orthorhombic LaAc2P3 [Immm] by r2SCAN+rVV10 shifted to the HSE06 gap → long-wavelength limit of the optical refractive index n∞ 3.75, high-frequency dielectric constant ε∞ 14.1, index of refraction at 589 nm 3.05, optical birefringence (λ → ∞) 0.012, optical anisotropy Δn (589 nm) 0.014, direct optical absorption onset E_onset at 1 μm⁻¹ 0.62 eV
tetragonal Sr5OSe4 [I4] by r2SCAN+rVV10 shifted to the HSE06 gap → long-wavelength limit of the optical refractive index n∞ 2.14, high-frequency dielectric constant ε∞ 4.56, index of refraction at 589 nm 2.23, optical birefringence (λ → ∞) 0.004, optical anisotropy Δn (589 nm) 0.003, constringence 16
rhombohedral Cs2ScInBr6 [R-3] by r2SCAN+rVV10 shifted to the HSE06 gap → long-wavelength limit of the optical refractive index n∞ 1.93, high-frequency dielectric constant ε∞ 3.73, index of refraction at 589 nm 2.02, optical birefringence (λ → ∞) 0.028, optical anisotropy Δn (589 nm) 0.031, constringence 12
monoclinic RbCuFe2Cl8 [C2/m] by r2SCAN+U+rVV10 shifted to the HSE06 gap → long-wavelength limit of the optical refractive index n∞ 2.06, high-frequency dielectric constant ε∞ 4.26, index of refraction at 589 nm 3.40, optical birefringence (λ → ∞) 0.206, optical anisotropy Δn (589 nm) 1.139, direct optical absorption onset E_onset at 1 μm⁻¹ 1.82 eV
Sr6TeSe2S3 [C2/m] by r2SCAN+rVV10 shifted to the HSE06 gap → long-wavelength limit of the optical refractive index n∞ 2.17, high-frequency dielectric constant ε∞ 4.71, index of refraction at 589 nm 2.28, optical birefringence (λ → ∞) 0.004, optical anisotropy Δn (589 nm) 0.007, constringence 14
tetragonal PdGaRhO6 [P42nm] by r2SCAN shifted to the HSE06 gap → long-wavelength limit of the optical refractive index n∞ 3.58, high-frequency dielectric constant ε∞ 12.8, index of refraction at 589 nm 2.95, optical birefringence (λ → ∞) 0.299, optical anisotropy Δn (589 nm) 0.204, direct optical absorption onset E_onset at 1 μm⁻¹ 1.34 eV
MnTc2O8 [C2/m] by r2SCAN+rVV10 shifted to the HSE06 gap → long-wavelength limit of the optical refractive index n∞ 2.29, high-frequency dielectric constant ε∞ 5.25, index of refraction at 589 nm 2.48, optical birefringence (λ → ∞) 0.189, optical anisotropy Δn (589 nm) 0.398, direct optical absorption onset E_onset at 1 μm⁻¹ 2.58 eV
BaSi2P2 [P42mc] by r2SCAN shifted to the HSE06 gap → long-wavelength limit of the optical refractive index n∞ 3.10, high-frequency dielectric constant ε∞ 9.60, index of refraction at 589 nm 3.76, optical birefringence (λ → ∞) 0.179, optical anisotropy Δn (589 nm) 0.262, direct optical absorption onset E_onset at 1 μm⁻¹ 2.02 eV
CaCrGe2O6 [P21/c] by r2SCAN+U shifted to the HSE06 gap → long-wavelength limit of the optical refractive index n∞ 1.87, high-frequency dielectric constant ε∞ 3.50, index of refraction at 589 nm 1.94, optical birefringence (λ → ∞) 0.033, optical anisotropy Δn (589 nm) 0.072, direct optical absorption onset E_onset at 1 μm⁻¹ 2.47 eV
trigonal Ca2TeBr2 [P-3m1] by r2SCAN+rVV10 shifted to the HSE06 gap → long-wavelength limit of the optical refractive index n∞ 2.04, high-frequency dielectric constant ε∞ 4.16, index of refraction at 589 nm 2.12, optical birefringence (λ → ∞) 0.038, optical anisotropy Δn (589 nm) 0.052, constringence 17
monoclinic NaAgPuCl5 [C2/c] by r2SCAN+rVV10 shifted to the HSE06 gap → long-wavelength limit of the optical refractive index n∞ 1.71, high-frequency dielectric constant ε∞ 2.94, index of refraction at 589 nm 1.74, optical birefringence (λ → ∞) 0.042, optical anisotropy Δn (589 nm) 0.047, constringence 39
triclinic CsZnVP6O18 [P1] by r2SCAN+U shifted to the HSE06 gap → long-wavelength limit of the optical refractive index n∞ 1.56, high-frequency dielectric constant ε∞ 2.42, index of refraction at 589 nm 1.57, optical birefringence (λ → ∞) 0.032, optical anisotropy Δn (589 nm) 0.035, constringence 66
monoclinic CsRbAgP [P21/m] by r2SCAN+rVV10 shifted to the HSE06 gap → long-wavelength limit of the optical refractive index n∞ 2.52, high-frequency dielectric constant ε∞ 6.34, index of refraction at 589 nm 3.09, optical birefringence (λ → ∞) 0.331, optical anisotropy Δn (589 nm) 0.994, direct optical absorption onset E_onset at 1 μm⁻¹ 1.87 eV
CaY2BiO6 [R3] by r2SCAN shifted to the HSE06 gap → long-wavelength limit of the optical refractive index n∞ 2.17, high-frequency dielectric constant ε∞ 4.73, index of refraction at 589 nm 2.28, optical birefringence (λ → ∞) 0.054, optical anisotropy Δn (589 nm) 0.217, direct optical absorption onset E_onset at 1 μm⁻¹ 1.34 eV
RbGeVTe3 [P21/m] by r2SCAN+rVV10 shifted to the HSE06 gap → long-wavelength limit of the optical refractive index n∞ 3.46, high-frequency dielectric constant ε∞ 12.0, index of refraction at 589 nm 3.22, optical birefringence (λ → ∞) 1.189, optical anisotropy Δn (589 nm) 0.776, direct optical absorption onset E_onset at 1 μm⁻¹ 0.70 eV
triclinic Fe2NbV3(PO4)6 [P1] by r2SCAN+U shifted to the HSE06 gap → long-wavelength limit of the optical refractive index n∞ 1.80, high-frequency dielectric constant ε∞ 3.25, index of refraction at 589 nm 1.86, optical birefringence (λ → ∞) 0.079, optical anisotropy Δn (589 nm) 0.111, direct optical absorption onset E_onset at 1 μm⁻¹ 2.62 eV
cubic K2YNpO6 [Fm-3m] by r2SCAN shifted to the HSE06 gap + SOC → long-wavelength limit of the optical refractive index n∞ 2.00, high-frequency dielectric constant ε∞ 4.01, index of refraction at 589 nm 2.08, constringence 15, direct optical absorption onset E_onset at 1 μm⁻¹ 2.84 eV, theoretical optical absorption onset relative to Eg 0.05 eV
orthorhombic FeZr2F11 [Ibam] by r2SCAN+U shifted to the HSE06 gap → long-wavelength limit of the optical refractive index n∞ 1.55, high-frequency dielectric constant ε∞ 2.41, index of refraction at 589 nm 1.57, optical birefringence (λ → ∞) 0.030, optical anisotropy Δn (589 nm) 0.033, constringence 50
monoclinic CsAc(CO3)2 [C2/c] by r2SCAN shifted to the HSE06 gap → long-wavelength limit of the optical refractive index n∞ 1.63, high-frequency dielectric constant ε∞ 2.66, index of refraction at 589 nm 1.65, optical birefringence (λ → ∞) 0.096, optical anisotropy Δn (589 nm) 0.101, constringence 63
hexagonal Mg2Mn3O8 [P63mc] by r2SCAN+U shifted to the HSE06 gap → long-wavelength limit of the optical refractive index n∞ 2.24, high-frequency dielectric constant ε∞ 5.01, index of refraction at 589 nm 2.34, optical birefringence (λ → ∞) 0.223, optical anisotropy Δn (589 nm) 0.250, constringence 15
rhombohedral Lu3Mg2VS8 [R-3m] by r2SCAN shifted to the HSE06 gap → long-wavelength limit of the optical refractive index n∞ 2.28, high-frequency dielectric constant ε∞ 5.18, index of refraction at 589 nm 2.42, optical birefringence (λ → ∞) 0.071, optical anisotropy Δn (589 nm) 0.157, direct optical absorption onset E_onset at 1 μm⁻¹ 2.36 eV
rock-salt BaO [Fm-3m] by r2SCAN+rVV10 shifted to the HSE06 gap → long-wavelength limit of the optical refractive index n∞ 1.93, high-frequency dielectric constant ε∞ 3.71, index of refraction at 589 nm 1.97, constringence 26, direct optical absorption onset E_onset at 1 μm⁻¹ 3.54 eV, theoretical optical absorption onset relative to Eg 0.26 eV; vs experiment: refractive index 1.98 (rock-salt, at 589 nm), electronic permittivity 3.83
trigonal ordered Cs1.5K0.5HgF4 [P-3m1] by r2SCAN shifted to the HSE06 gap → long-wavelength limit of the optical refractive index n∞ 1.53, high-frequency dielectric constant ε∞ 2.35, index of refraction at 589 nm 1.55, optical birefringence (λ → ∞) 0.056, optical anisotropy Δn (589 nm) 0.061, constringence 47
Li4RhHfO6 [C2] by r2SCAN shifted to the HSE06 gap → long-wavelength limit of the optical refractive index n∞ 2.31, high-frequency dielectric constant ε∞ 5.32, index of refraction at 589 nm 2.12, optical birefringence (λ → ∞) 0.332, optical anisotropy Δn (589 nm) 1.129, direct optical absorption onset E_onset at 1 μm⁻¹ 1.77 eV